When BiTaO4 (Pnna) is measured, the volume is 13.72 Å³/atom (diffraction). With PBEsol, we obtain for BiTaO4 (space group Pnna) a volume of 13.8 Å³/atom.
Calculations on GaAl₅P₄As₂ (space group Cm, #8) (-1% biaxial strain in the (001) plane) with r2SCAN+rVV10 yield a hole mass (harmonic mean over directions) of 0.383 m_e.
Calculations on ordered In₀.₃₇₅Al₀.₆₂₅As₀.₃₇₅Sb₀.₆₂₅ (space group R3m, #160) with PET-OMat-S (machine-learned potential) yield an energy of formation of -0.18 eV/atom.
Calculations on Sn4Mg4Te3Se5 (space group Cmm2) with rev-vdW-DF2 yield an energy of formation of -0.66 eV/atom.
With SCAN, we obtain for LiNO3 (space group R-3c) (+0.5% uniaxial strain along [1-100]) (remark: doubtful) a hole mass (harmonic mean over directions) of 3.631 m_e.
With HSE06, we obtain for Ta₃Co₇FeAl (space group P3m1, #156) a density of states within about 0.4 eV of the Fermi level of 0.432 states/eV per atom, a spin polarisation near the Fermi level of -14.07 % and a largest spin moment on one atom of 3.064 μB.
With HLE17, we obtain for AlBNP (space group P3m1, #156) a theoretical band gap of 0.00 eV.
Calculations on BiAlH₆ (space group Fm3̄m, #225) with r2SCAN+D3(BJ) yield a density of states within about 0.2 eV of the Fermi level of 0.070 states/eV per atom.